Task: estimate the DFT-PBEsol result for Sc2In3AlN6 [Amm2, orthorhombic] (uniaxially strained by -3% along [010]).
Answer: volume 11.4 Å³/atom

Q: What does DFT-r2SCAN give for ilmenite-type MgGeO3 [R-3]?
A: The volume is 9.7 Å³/atom.
When MgGeO3 (R-3) is measured, the volume is 9.67 Å³/atom (diffraction).

Task: estimate the GFN1-xTB (tight binding) result for ZrTi3O8 [P2, monoclinic].
Answer: volume 9.7 Å³/atom

Task: estimate the PBE+D3(BJ) result for Ba2AgO6I [Fm-3m].
Answer: volume 15.5 Å³/atom

Task: estimate the DFT (LDA) result for Zn6WO8 [Fm-3m, cubic] (8 GPa).
Answer: volume 9.9 Å³/atom

Q: What does DFT-PBEsol give for cubic trisodium bismuthide (2 GPa)?
A: The volume is 25.3 Å³/atom.

Q: What does GFN1-xTB (tight binding) give for In2GaAlN4 [Pm, monoclinic] (uniaxially strained by -1% along [001])?
A: The volume is 14.9 Å³/atom.

Q: What does DFT-PBEsol give for CaZn3O4 [R3m, rhombohedral] (uniaxially strained by -1.2% along [11-20])?
A: The volume is 12.9 Å³/atom.